Computed values

Ba₂Ru₃O₁₀ (C2/m, monoclinic) by r2SCAN -> energy of formation -1.70 eV/atom
Nb2BS (P63/mmc) by r2SCAN -> energy of formation -1.02 eV/atom
ScIr2Si2 (I4/mmm) by r2SCAN -> energy of formation -1.06 eV/atom
Ba3NiTa2O9 (P-3m1) by HSE06 -> energy of formation -2.93 eV/atom
AlSbSe3 (Cmc21) by HSE06+D3 -> energy of formation -0.58 eV/atom
Y₅Ni₂Bi (I4/mcm, tetragonal) by r2SCAN -> energy of formation -0.48 eV/atom
spinel Ni₂GeO₄ by HSE06 -> energy of formation -1.64 eV/atom
SrMn₄O₈ (C2/m, monoclinic) by HSE06 -> energy of formation -2.01 eV/atom
Fe₁₃Ge₂ (C2/m, monoclinic) by r2SCAN -> energy of formation -0.06 eV/atom
Li₅IrZn₂ (Pbam, orthorhombic) by r2SCAN -> energy of formation -0.18 eV/atom
CdAs2 (I4122) by r²SCAN+rVV10 -> energy of formation -0.13 eV/atom; vs experimental value: formation enthalpy -23.4 kJ/mol, or -0.08084 eV/atom (emf of a molten-salt cell)
LiInSe₂ (R3̄m, rhombohedral) by HSE06 -> energy of formation -0.92 eV/atom
Al₂SnCl₈ (C2/c, monoclinic) by r²SCAN+rVV10 -> energy of formation -1.67 eV/atom
GeSb₄Se₄ (P3̄m1, trigonal) by r²SCAN+rVV10 -> energy of formation -0.18 eV/atom
S₄N₂ (P4₂nm, tetragonal) by r2SCAN -> energy of formation 0.45 eV/atom
RbSnS₃ (P1̄, triclinic) by r²SCAN+rVV10 -> energy of formation -0.84 eV/atom
RhPt₅ (P4/mmm, tetragonal) by r2SCAN -> energy of formation -0.01 eV/atom
CaAg₂GeSe₄ (P4̄2m, tetragonal) by r2SCAN -> energy of formation -0.66 eV/atom
Rb₂Cd₃SnAs₄ (Cm, monoclinic) by r²SCAN+rVV10 -> energy of formation -0.41 eV/atom
La₄MgMo₂O₁₂ (P1̄, triclinic) by r²SCAN+U -> energy of formation -3.15 eV/atom
Mn₅Ga (Cmmm, orthorhombic) by r2SCAN -> energy of formation -0.10 eV/atom
CaMgFe₄ (F4̄3m, cubic) by r2SCAN -> energy of formation 0.25 eV/atom
Pr₂Ir₂Ga (C2/c, monoclinic) by r2SCAN -> energy of formation -0.81 eV/atom
MnPd₃O₈ (P2/m, monoclinic) by r2SCAN -> energy of formation -0.83 eV/atom
Cs₂K₄Zn₂O₅ (P4₂/mnm, tetragonal), no spin by r²SCAN+rVV10 -> energy of formation -1.47 eV/atom
BaNi2(AsO4)2 (R-3) by r²SCAN+U -> energy of formation -1.84 eV/atom
Mg₂RhH₄ (Immm, orthorhombic) by r2SCAN -> energy of formation -0.36 eV/atom
NaBiO2 (C2/c) by r2SCAN -> energy of formation -1.48 eV/atom
FePd5N (Cmmm) by r2SCAN -> energy of formation 0.05 eV/atom
Sr2La2O5 (Cmcm) by r2SCAN -> energy of formation -3.31 eV/atom
defect chalcopyrite ZnGa₂Te₄ by HSE06+D3 -> energy of formation -0.44 eV/atom
CsPO₂F₂ (Pnma, orthorhombic) by r2SCAN -> energy of formation -2.72 eV/atom